Calculated properties

In the lab, CdS (P63mc) shows an electron affinity of 4.8 eV (single crystal, photoemission). We ran DFT (r2SCAN) on the (11$\bar{2}$0) face of CdS (cadmium sulfide) [#160] (10.3 Å film) and found that its electron affinity is 4.2 eV. We ran DFT (PBEsol) on the (110) face of ordered Cd$_{0.5}$Hg$_{0.5}$S [#122] (6.2 Å film) and found that its electron affinity is 4.4 eV. We ran hybrid DFT (HSE06) on the (110) face of Sc$_{4}$GeTe$_{4}$ [#12] (3.8 Å film) and found that its E$_{vac}$ − E$_{VBM}$ is 4.9 eV. We ran DFT (r2SCAN) on ZrPtGe (zirconium platinum germanide) [#186] and found that its mean density of states in a window of roughly ±0.2 eV centred on E$_{F}$ is 0.237 states/eV per atom.